We ran r2SCAN+D3(BJ) on SnF4 (I4/mmm) (-0.8% biaxial strain in the (001) plane) and found that its average electron effective mass is 0.56 m_e. When glaserite-type K3NaSe2O8 (P-3m1) is calculated with rVV10, the average electron effective mass is 0.52 m_e. When CsRbSc2Se4 (C2/m) is calculated with LDA, the mh* (harmonic average over directions) is 0.377 m_e. We ran PBEsol on RhAl₃ (#221) (-1% strain applied along the [111] axis) and found that its lattice parameter along the a axis is 3.847 Å, its crystallographic density Dx is 5.361 g cm⁻³, its average nearest-neighbour interatomic distance is 2.708 Å, its d_min(Rh–first shell) is 2.708 Å, its distance from Rh to its farthest first-shell neighbor is 2.733 Å and its mean transverse normal strain is 0.328 %. When anatase (titanium dioxide) is calculated with PBEsol, the crystallographic density Dx is 3.903 g cm⁻³, the average nearest-neighbour interatomic distance is 1.929 Å, the lattice parameter along the a axis is 3.773 Å, the lattice parameter c is 9.551 Å and the average Ti-site bond length (6 nearest neighbors) is 1.947 Å. As measured, it has a density of 3.8 g/cm³ (anatase, powder, 298 K) and a = 3.784, c = 9.507 Å (anatase). We ran PBEsol on Fe₂RuNi₂ (#107) (remark: doubtful) and found that its formation energy from the elements is 0.05 eV atom⁻¹. When GaAl₂B₃N₆ (#38) is calculated with LDA, the average electron effective mass is 0.67 m_e. We ran PBE+D3(BJ) on NbSn₂S₆ (#164) and found that its formation energy from the elements is -0.71 eV atom⁻¹. When TiTaSe₄ (#187) is calculated with PBE+D3(BJ), the formation energy from the elements is -0.90 eV atom⁻¹. We ran PBE on t-hafnium oxide and found that its incompressibility is 180 GPa. In experiments on HfO2 (PbCl2 type, Pnma), the bulk modulus is 340 GPa. When scandium aluminate (#161) is calculated with PBEsol, the lattice parameter along the a axis is 5.070 Å, the lattice parameter c is 13.14 Å, the crystallographic density Dx is 4.085 g cm⁻³ and the average nearest-neighbour interatomic distance is 1.913 Å. When ScAlO3 (perovskite, Pnma) is measured, the density is 4.28 g/cm³. We ran r2SCAN on ordered Ge₀.₅Sn₀.₅O₂ (#14) (remark: without LO-TO splitting) and found that its top zone-centre optical mode is 803 cm⁻¹. When AlB₃As₄ (#215) ((001)-plane biaxial strain: -4.5%, cell clamped out of plane) is calculated with rSCAN, the average electron effective mass is 0.30 m_e. We ran HSE06@PBE on a freestanding sheet of Mg₂GeBr₆ and found that its calculated band-gap energy is 4.02 eV. We ran PBEsol on dimanganese arsenide (#129) (+2.4% strain applied along the [110] axis) and found that its average volume per atom is 13.3 Å³ per atom. In the lab, unstrained Mn2As (P4/nmm) shows a volume of 14.86 Å³/atom (diffraction). We ran EAM (force field) on TiTaWMo (#35) (biaxial ε∥ = -0.8%, (010) plane) and found that its average volume per atom is 16.5 Å³ per atom. We ran PBE on In2Al5BN8 (P3m1) and found that its lattice parameter along the a axis is 3.178 Å, its lattice parameter c is 20.75 Å, its crystallographic density Dx is 4.459 g cm⁻³ and its average nearest-neighbour interatomic distance is 1.863 Å. We ran r2SCAN+D3(BJ) on ordered In₀.₂₅Ga₀.₇₅Te (#156) and found that its mh* (harmonic average over directions) is 0.167 m_e. When ordered Sn₀.₅Si₀.₅Se₂ (#216) is calculated with r2SCAN, the density of states within about 0.2 eV of the Fermi energy is 1.353 states/eV per atom. When Sr₂HfRuO₆ (#12) is calculated with r2SCAN, the formation energy from the elements is -2.91 eV atom⁻¹. When CoNi₄Cu₅ (#187) (biaxial ε∥ = +3%, (0001) plane) is calculated with PET-OMat-S (machine-learned potential), the E_strained − E_unstrained is 20.50 meV/atom and the average of the two in-plane principal stresses (tension taken as positive) is 9.130 GPa. When beta-germanium nitride (#176) is calculated with LDA, the average volume per atom is 12.3 Å³ per atom. We ran PET-OMAD-S (machine-learned potential) on ZrPtPd2Ge2 (P2/m) (remark: without LO-TO splitting) and found that its top zone-centre optical mode is 234 cm⁻¹. We ran PBE on Sc₂Mn₂N₃Cl₃ (#187) and found that its crystallographic density Dx is 3.558 g cm⁻³, its average nearest-neighbour interatomic distance is 2.200 Å, its lattice parameter along the a axis is 3.580 Å, its lattice parameter c is 14.64 Å and its average Sc-site bond length (3 nearest neighbors) is 2.186 Å.